When Cu2PtWO6 in R-3 is calculated with PBEsol, the lattice parameter along the a axis is 5.168 Å and the c-axis length is 13.65 Å.
When In3GaSe3S in P3m1 is calculated with PBE+D3(BJ), the lattice parameter along the a axis is 3.915 Å and the c-axis length is 16.40 Å.
When Na2SnSe3 in P-1 is calculated with PBEsol, the lattice parameter along the a axis is 6.015 Å, the b lattice parameter is 6.933 Å, the c-axis length is 8.317 Å, the D_calc is 4.215 g/cc, the mean nearest-neighbour distance is 2.654 Å and the average distance d_avg from Sn to the 4 nearest atoms is 2.565 Å. When Na2SnSe3 (orthorhombic) is measured, the density is 3.86 g/cm³ (single crystal, calculated from X-ray cell).
We ran PBE on Sn incorporated on the P sublattice (Sn_P) in ordered GaP0.5As0.5 in P3m1 (1 in 9) and found that its lattice parameter along the a axis is 3.993 Å, its c-axis length is 6.578 Å, its mean distance between the dopant and its 4 nearest neighbours is 2.583 Å and its relative change in volume per atom is 2.119 %.
We ran PBEsol on GaP in R-3m (under +0.75% of biaxial strain in the (0001) plane) and found that its lattice parameter along the a axis is 3.856 Å and its c-axis length is 19.02 Å.
When TaW2MoS8 in P3m1 is calculated with PBE+D3(BJ), the lattice parameter along the a axis is 3.190 Å and the c-axis length is 24.10 Å.
When substitutional Ba (Ba_Ag) in Ag in Fm-3m (12.5% Ba) is calculated with r2SCAN, the lattice parameter along the a axis is 4.340 Å, the mean distance between the dopant and its 12 nearest neighbours is 3.069 Å and the relative change in volume per atom is 18.05 %.
We ran PBEsol on HfTi3O8 in Pm and found that its lattice parameter along the a axis is 6.034 Å, its b lattice parameter is 3.794 Å, its c-axis length is 9.170 Å, its D_calc is 3.561 g/cc, its mean nearest-neighbour distance is 1.857 Å and its angle between the a and c axes of the conventional cell is 90.84 °.
We ran r2SCAN on lautite (CuAsS) in Pnma and found that its lattice parameter along the a axis is 11.34 Å, its b lattice parameter is 3.771 Å and its c-axis length is 5.407 Å. As measured, CuAsS (Pnma) has a = 11.347, b = 3.753, c = 5.453 Å (298 K, diffraction, on the paper's own axes).
When Ta substituting for Ti in Ba2ZrTiO6 in Amm2 (1 in 4) is calculated with PBE, the lattice parameter along the a axis is 8.231 Å, the b lattice parameter is 5.896 Å, the c-axis length is 5.898 Å, the mean distance between the dopant and its 4 nearest neighbours is 2.003 Å and the relative change in volume per atom is -0.416 %.
We ran rev-vdW-DF2 on Ti2Sn2MoSe10 in C2 and found that its lattice parameter along the a axis is 6.348 Å, its b lattice parameter is 18.63 Å, its c-axis length is 5.902 Å, its D_calc is 5.800 g/cc, its mean nearest-neighbour distance is 2.583 Å and its angle between the a and c axes of the conventional cell is 90.53 °.
We ran PBE+D3(BJ) on As substituting for S in 2H-MoS2 in P63/mmc (under +2% of biaxial strain in the (0001) plane, 25% As) and found that its lattice parameter along the a axis is 3.211 Å, its mean distance between the dopant and its 3 nearest neighbours is 2.603 Å and its relative change in volume per atom is 0.003 %.
When TiSnO4 in I-4m2 is calculated with LDA, the lattice parameter along the a axis is 3.815 Å, the c-axis length is 10.23 Å, the D_calc is 5.144 g/cc, the mean nearest-neighbour distance is 1.970 Å and the shortest interatomic distance d_min is 1.957 Å.
We ran r2SCAN on La2TaNbO8 in P2 and found that its lattice parameter along the a axis is 5.310 Å, its b lattice parameter is 5.711 Å and its c-axis length is 5.487 Å.
When Bi incorporated on the Sb sublattice (Bi_Sb) in Cu2Sb in P4/nmm (1 in 8) is calculated with PBE, the lattice parameter along the a axis is 4.045 Å, the c-axis length is 6.187 Å, the mean distance between the dopant and its 9 nearest neighbours is 2.862 Å and the relative change in volume per atom is 1.244 %.
When Pb substituting for Li in NaLiNb2O6 in R3 (1 in 4) is calculated with PBE, the lattice parameter along the a axis is 5.533 Å, the c-axis length is 13.94 Å, the mean distance between the dopant and its 6 nearest neighbours is 2.571 Å and the relative change in volume per atom is 4.362 %.